First-principles data

r2SCAN+U predicts that the strontium copper oxide Sr5Cu2O8 in No. 139 has a compression modulus of 106 GPa. DFT-r2SCAN predicts that Mg5CdS6 in C2/m has a compression modulus of 80 GPa. DFT-r2SCAN predicts that the barium cadmium antimonide BaCd2Sb2 in No. 62 has a compression modulus of 38 GPa. r2SCAN+D4 gives silicon(II) sulfide in No. 36 a compression modulus of 30 GPa. r2SCAN+rVV10 gives WSb2O8 in No. 7 a compression modulus of 117 GPa. r2SCAN+rVV10 predicts that Ba2OS in No. 166 has a compression modulus of 58 GPa. DFT-r2SCAN gives the yttrium osmium germanide Y2Os3Ge5 in No. 15 a compression modulus of 154 GPa. r2SCAN+rVV10 predicts that the yttrium bismuth telluride Y2BiTe4 in No. 74 has a compression modulus of 41 GPa. r2SCAN+rVV10 gives HgAl2Si3As4 in No. 5 a compression modulus of 77 GPa. DFT-r2SCAN gives the molybdenum germanide MoGe in No. 62 a compression modulus of 185 GPa. DFT-PBEsol predicts that the La-Y compound La2Y in No. 63 has a compression modulus of 32 GPa. DFT-r2SCAN gives the lithium copper vanadium sulfide Li2CuVS4 in No. 16 a compression modulus of 20 GPa. r2SCAN+rVV10 predicts that In3As2P in No. 156 has a compression modulus of 63 GPa. r2SCAN+U predicts that orthorhombic LaFeO3 in Pnma has a compression modulus of 176 GPa. When it is measured, the bulk modulus is 172 GPa (high-pressure diffraction). DFT-r2SCAN gives the nickel aluminum silicide Ni2AlSi3 in No. 160 a compression modulus of 165 GPa. r2SCAN+U gives the zirconium tungsten oxide ZrWO4 in No. 12 a compression modulus of 231 GPa.